Experiment gives Cu3Pt (Pm-3m) a formation enthalpy of -43.2 kJ/mol. AM05 predicts that L12 Cu3Pt (remark: doubtful: it includes the strain energy of another functional's geometry) has a formation energy from the elements of -0.1 eV per atom.

TM gives Fe6IrRu in P-3m1, #164 ((2+2) SL) (remark: doubtful: it includes the strain energy of another functional's geometry) a formation energy from the elements of 0.1 eV per atom.

r2SCAN gives Br2ClCsSn in Amm2, #38 a hole effective mass (harmonic mean over directions) of 0.045 m_e.

PET-OMat-S (machine-learned potential) gives CaGeMgN4Si in I-4, #82 ((1+1) SL) a formation energy from the elements of -0.9 eV per atom.